| Compound | Space group | System | measured | Functional | Mean atomic volume [Å^3/atom] |
|---|---|---|---|---|---|
| tetragonal LuYLi2S4 | I-4m2 | - | - | LDA | 18.7 |
| rhombohedral SnGe5C2 | R3m | - | - | PET-MAD-S 1.6 (machine-learned potential) | 18.7 |
| rhombohedral PbSnAlNaO6 | R3 | - | - | SCAN | 11.7 |
| cubic trilithium nitride | Pm-3m | -1% uniaxial strain along [001] | unstrained Li3N (P6/mmm): volume 11.36 Å³/atom (diffraction) | PET-MAD-S 1.6 (machine-learned potential) | 14.3 |
| SrAgO2 | C2/m | - | - | LDA | 14.6 |
| MgHg2ZnS4 | R3m | - | - | PET-OMAD-S (machine-learned potential) | 23.0 |
| BeZn3Se4 | P3m1 | - | - | PET-OMAD-S+D3(BJ) (machine-learned potential) | 20.3 |
| IrCo2AlGa2 | I4mm | - | - | PBEsol | 12.2 |
| trigonal GeSi2 | P-3m1 | +3% biaxial strain in the (0001) plane | - | r2SCAN | 21.9 |
| hexagonal ZnAl5 | P-6m2 | - | - | PET-MAD-S 1.6 (machine-learned potential) | 15.8 |
| hexagonal PdTiGe | P-62m | -0.5% uniaxial strain along [11-20] | unstrained PdTiGe (P-62m): volume 15.52 Å³/atom (293 K, diffraction) | PET-OMat-S (machine-learned potential) | 15.8 |
| tetragonal Cu4FeS4 | I-42m | +1% uniaxial strain along [001] | - | PBEsol | 16.1 |
| tetragonal AlZr2Hf | I4/mmm | - | - | rev-vdW-DF2 | 20.6 |
| tetragonal YCuTe2 | I-42d | - | - | PET-MAD-S 1.6 (machine-learned potential) | 33.1 |
| orthorhombic PdPtTa2 | Cmmm | +0.5% biaxial strain in the (001) plane | - | r2SCAN | 16.2 |
| Zr3Zn | Pm-3m | - | - | HSE06 | 20.6 |
| orthorhombic Bi2ZnCaSr | Cmc2_1 | - | - | PBEsol | 30.2 |
| trigonal Al3Ga5N8 | P3m1 | - | - | PBEsol | 11.0 |
| hexagonal BiTiS2 | P-6m2 | - | - | LDA | 20.4 |
| tetragonal CuTaHf | P4/nmm | - | - | r2SCAN | 17.1 |
| rhombohedral Pb2Zn3CdO8 | R-3m | - | - | r2SCAN | 12.8 |
| orthorhombic BAlAs2 | Pmm2 | -1.5% biaxial strain in the (001) plane | - | PBEsol | 17.5 |
| monoclinic CdCu2SiO3Se | Cm | - | - | r2SCAN | 13.9 |
| KSnP | R3m | - | - | MACE-MPA-0 (machine-learned potential) | 29.5 |
| CdHgZn2Se4 | P3m1 | - | - | HSE06 | 26.1 |
| Na3BiSe4 | Cmmm | - | - | PET-OMAD-S (machine-learned potential) | 25.1 |
| orthorhombic Y5SbP4 | Immm | - | - | r²SCAN+SOC | 24.3 |
| monoclinic Pt2RuSc3 | C2/m | - | - | HSE06 | 17.0 |
| Sr3Sc2Ag2O5Se2 | I4/mmm | - | - | PBEsol | 16.6 |
| tetragonal AlBiO3 | P4mm | at 5 GPa | - | r2SCAN | 10.7 |
| tetragonal Cu3Hf2Sc | P4/mmm | - | - | PET-OMAD-S (machine-learned potential) | 16.5 |
| BaPdLiIn | R3m | - | - | r2SCAN | 27.7 |